Simulation summary

crystal & space group & method & volume per atom [A^3/atom] & experiment \\
\hline
CaTi2O4 & Cmcm & GFN1-xTB (tight binding) & 7.5 & volume = 10.87 Å³/atom (diffraction) \\
Ba2ScTaO6 & P4/mmm & r²SCAN & 14.0 & - \\